face-centered cubic Ti by DFT-r2SCAN (remark: doubtful: it includes the strain energy of another functional's geometry) → energy relative to the P6/mmm phase 89.25 meV/atom
VMo2NbO8 [Pmmm] by DFT-PBEsol (remark: doubtful) → mean density of states in a window of roughly ±0.4 eV centred on E_F 0.567 states/eV per atom
HfSnS2Se2 [Pm] by SCAN → calculated band gap 0.00 eV
Au2WS4 [P-42m] by PBE+D3(BJ) → lowest q = 0 optical phonon frequency ν_opt (minus sign if imaginary) 36.11 cm-1
Hf4CN2 [I-4m2], [110] axis strained uniaxially by -0.75% by PET-OMat-S (machine-learned potential) → mean atomic volume 13.5 Å^3/atom
cubic SrTiO3 [Pm-3m], +2% uniaxial strain along [110] by DFT-PBEsol → energy difference ΔE with respect to the unstrained lattice 3.944 meV/atom, applied uniaxial stress (σ > 0 for tension) 5.553 GPa
Sr2TiSnO6 [Pmm2], at 5 gigapascals by PET-OMat-S (machine-learned potential) → mean atomic volume 12.7 Å^3/atom
TiReSe4 [P21/m] by MACE-MPA-0 (machine-learned potential) (remark: doubtful: it includes the strain energy of another functional's geometry) → E_form -0.67 eV atom⁻¹
Ni2P [Fm-3m] by DFT-r2SCAN → mean atomic volume 11.7 Å^3/atom; vs experiment: Ni2P (P-62m): volume = 11.17 Å³/atom (diffraction)
sellaite (MgF2), at 7.5 gigapascals by GW (G0W0@PBE) → calculated lowest direct band-gap energy E_dir 11.93 eV; vs experiment: MgF2 (P42/mnm) at ambient pressure: optical gap = 11.8 eV (single crystal, approximate one-photon absorption edge)
BiP2 [P21/m] by PBE+D3(BJ) → mean density of states in a window of roughly ±0.2 eV centred on E_F 0.307 states/eV per atom
Rb5Cl3Br2 [Immm], +1% biaxial strain in the (001) plane, other dimensions held by DFT-PBEsol → electron band mass 0.40 m0
Sc2GaN3 [Immm], at 10 gigapascals by DFT-PBE (remark: without LO-TO splitting) → highest optical phonon frequency at Γ 613 cm-1
B1 MgTe by DFT-r2SCAN → modulus of rigidity (Hill average) 34.22 GPa, Young's modulus (Voigt–Reuss–Hill average) 83.75 GPa, energy relative to wurtzite 76.12 meV/atom
GeBiSbSe4 [I-4m2], at 2 gigapascals by PET-OMAD-S (machine-learned potential) → mean atomic volume 25.0 Å^3/atom
Mg2ZnO3 [Pmmm], at 3 gigapascals by DFT-PBEsol → longest O bond length in the first coordination shell 2.122 Å, change in cell volume -1.694 %
Ti8Si5Ge3 [Pm], [010] axis strained uniaxially by +2% by LAK → mean density of states in a window of roughly ±0.4 eV centred on E_F 0.611 states/eV per atom
Sr2PbSnO6 [P4/mmm], constrained to the Ba2PbSnO6 lattice by DFT-PBE (remark: doubtful) → mean density of states in a window of roughly ±0.2 eV centred on E_F 0.115 states/eV per atom
Sb2Te2Se, two-dimensional crystal, strained +4% along both in-plane axes by r²SCAN+D4 → valence band maximum below the vacuum level 5.21 eV
CdHgTe2 [P-4m2], -2% uniaxial strain along [100] by Stillinger-Weber (force field) → lowest q = 0 optical phonon frequency ν_opt (minus sign if imaginary) 63.17 cm-1
WSeTe [P-3m1] by rVV10 → bulk modulus B 46 GPa
Ge2As2Te5 [P-3m1], at 2 GPa by rev-vdW-DF2 → change in cell volume -3.923 %
BiCoS3 [P4mm], [001] axis strained by +2%, remaining dimensions unchanged by DFT (LDA) → calculated band gap 0.00 eV
NbC [F-43m], [111] axis strained by +1.5%, remaining dimensions unchanged by DFT-PBEsol → mean density of states in a window of roughly ±0.2 eV centred on E_F 0.497 states/eV per atom, average Fermi velocity 5.366 10⁵ m/s, energy difference ΔE with respect to the unstrained lattice 2.873 meV/atom, applied uniaxial stress (σ > 0 for tension) 4.685 GPa